C6H14N2O10 (P-1): calculated and measured properties

Volume. Measurements give 8.50 Å³/atom (93 K, diffraction). Calculations give 8.455 Å³/atom with HSE06+D3(BJ), 8.198 Å³/atom with r²SCAN+D3(BJ), 8.334 Å³/atom with rVV10, 8.05 Å³/atom with r²SCAN+rVV10 and 8.224 Å³/atom with r²SCAN+D4.